Computed values

In the lab, MnTe (P63/mmc) shows a volume of 25.25 Å³/atom (diffraction). With GGA-PBE, we obtain for MnTe (R-3m) a volume of 24.1 Å^3/atom.
With GGA-PBEsol, we obtain for TlGaPAs (Pmm2) a volume of 24.7 Å^3/atom.